{"formula": "pyrite-type GeO2", "xc": "DFT (PBEsol)", "volume [Å³ per atom]": 8.7, "experiment": "GeO2 (P42/mnm): volume = 9.26 Å³/atom (diffraction)"}
{"formula": "SnSi3Ge4", "sg": "P3m1", "xc": "DFT (PBEsol)", "volume [Å³ per atom]": 23.0}
{"formula": "Zn2BiSbO6", "sg": "R-3, rhombohedral", "xc": "DFT (PBEsol)", "volume [Å³ per atom]": 13.2}
{"formula": "ordered Mg0.2Cd0.4Zn0.4S", "sg": "Imm2, orthorhombic", "xc": "r2SCAN meta-GGA", "volume [Å³ per atom]": 22.4}
{"formula": "ScMnRhPt", "sg": "F-43m, cubic", "xc": "HSE06 hybrid DFT", "volume [Å³ per atom]": 15.9}
{"formula": "Y3HfZn4", "sg": "P4/mmm, tetragonal", "xc": "HSE06 hybrid DFT", "volume [Å³ per atom]": 21.7}
{"formula": "RbIO3", "sg": "R3m", "xc": "HSE06 hybrid DFT", "volume [Å³ per atom]": 19.1, "experiment": "RbIO3 (Pm-3m): volume = 18.47 Å³/atom (diffraction)"}
{"formula": "MgTeO4", "sg": "I-4, tetragonal", "xc": "DFT (PBEsol)", "volume [Å³ per atom]": 21.7}
{"formula": "AlN", "sg": "P42/mnm, tetragonal", "case": "pressure: 12 GPa", "xc": "MEAM (force field)", "remark": "doubtful: it relaxed to a cell whose proportions differ from the given one's by over 8%", "volume [Å³ per atom]": 10.2, "experiment": "AlN (P63mc) at ambient pressure: volume = 10.43 Å³/atom (diffraction)"}
{"formula": "Pt7Sb", "sg": "Fm-3m", "xc": "HSE06 hybrid DFT", "volume [Å³ per atom]": 15.7}
{"formula": "AgScAu2Si2", "sg": "Amm2", "xc": "HSE06 hybrid DFT", "volume [Å³ per atom]": 17.5}
{"formula": "monoclinic BaBiO3", "sg": "C2/m", "xc": "HSE12s", "volume [Å³ per atom]": 16.2, "experiment": "volume = 16.42 Å³/atom (diffraction)"}